First-principles data

AuIrSe2 (space group R-3m); M05; calculated band gap: 2.9 eV
Hf₃VC₄ (space group No. 47); hybrid DFT (HSE06); density of states within about 0.2 eV of the Fermi level: 0.222 states/eV per atom
CeZn₂GaAl (space group No. 44); DFT (r2SCAN) (remark: without LO-TO splitting); highest zone-center phonon frequency: 274 cm-1
Cu3Au-type Mn₃Ge; DFT (r2SCAN); volume: 14 Å³/atom
BeAgVO₄ (space group No. 82); r2SCAN+D3(BJ); lowest optical phonon at the zone centre (negative if imaginary): 78.05 cm⁻¹; mean electronic relative permittivity: 4.149; long-wavelength refractive index (mean over directions): 2.037; birefringence (extraordinary less ordinary index): -0.207
K₃Zn₂F₇ (space group No. 139), +1.6% isotropic strain within the (100) plane; hybrid DFT (HSE06); calculated band gap: 6.5 eV
Au2Ag8InSn (space group Cm); N12; formation energy: 0.0 eV/atom
SnZr₃ (space group No. 139); hybrid DFT (HSE06); volume: 22 Å³/atom; vs experiment: SnZr3 (Pm-3n): volume 22.31 Å³/atom (diffraction)
CaAuSi₃ (space group No. 107); N12; formation energy: -0.3 eV/atom
In2AlGaSe4 (space group P1); DFT (PBEsol); density: 5.174 g/cm³; mean distance to the nearest neighbour: 2.566 Å; lattice constant a: 6.165 Å; lattice constant b: 6.279 Å; lattice constant c: 6.839 Å; mean distance from Al to its 4 nearest neighbours: 2.413 Å
ordered Hf₀.₅Zr₀.₅GeO₄ (space group No. 119); DFT (r2SCAN); lowest optical phonon at the zone centre (negative if imaginary): 112.5 cm⁻¹; mean lattice thermal conductivity at 300 K: 11.67 W/(m K); lattice thermal conductivity across the c axis at 300 K: 11.26 W/(m K); lattice thermal conductivity along the c axis at 300 K: 12.50 W/(m K); mean lattice thermal conductivity at 300 K with a single isotope of each element: 11.78 W/(m K)
CaTa₂O₆ (space group No. 162); DFT-LDA; bulk modulus: 123 GPa